Calculated properties

| compound | lab value | functional | calculated band gap [eV] |
|---|---|---|---|
| lithium niobate-type magnesium metagermanate | MgGeO3 (Pbca): optical gap = 5.68 eV (polycrystal, 295 K, diffuse reflectance) | HSE06 hybrid DFT | 4.64 |